Simulation summary

* orthorhombic hafnium platinum germanide (HfPtGe) (space group Pnma): PET-MAD-S 1.6 (machine-learned potential) formation energy -0.95 eV per atom
* TiIrGe (space group P-6m2): DFT (r2SCAN) longitudinal speed of sound in a polycrystal 5.244 km/s, transverse speed of sound in a polycrystal 2.658 km/s, elastic Debye temperature 359.9 K [measured: TiIrGe (Pnma): Debye temperature = 399 K (polycrystal, calorimetric, T^3 term of low-temperature specific heat)]